DFT results

Formula, Symmetry, Case, expt., Functional, Remark, Result
hcp holmium, -, -, saturation moment per atom 10.34 μB (extrapolated to 0 K), vdW-DF2, 4f moments left out, net magnetic moment 0.00 μB per atom
chalcopyrite zinc germanium arsenide, I-42d, -, volume 22.40 Å³/atom (diffraction), HSE06, -, volume 22.8 Å³ per atom
zircon lutetium orthovanadate, -, r2SCAN-optimized structure, band gap 3.87 eV (luminescence excitation spectra), HSE06, -, calculated band gap 4.48 eV
orthorhombic PdSe2, Pbca, -, -, AM05, -, formation energy -0.28 eV per atom
RuO2, P42/mnm, -, "formation enthalpy -305.1 kJ/mol (298 K, Kubaschewski thermochemical tables)", r2SCAN, -, formation energy -1.19 eV per atom
rock salt europium sulfide, -, -, -, LDA, -, spin moment of Eu 6.62 μB
orthorhombic titanium(III) oxychloride, Pmmn, -, "bulk modulus 31 GPa (orthorhombic layered oxyhalide, ambient-pressure phase, 300 K, synchrotron x-ray powder diffraction)", "r2SCAN+rVV10, Reuss's bound, as under hydrostatic pressure", -, bulk modulus 30 GPa
alpha-KNO3, Pnma, -, -, r2SCAN, -, electronic permittivity 2.08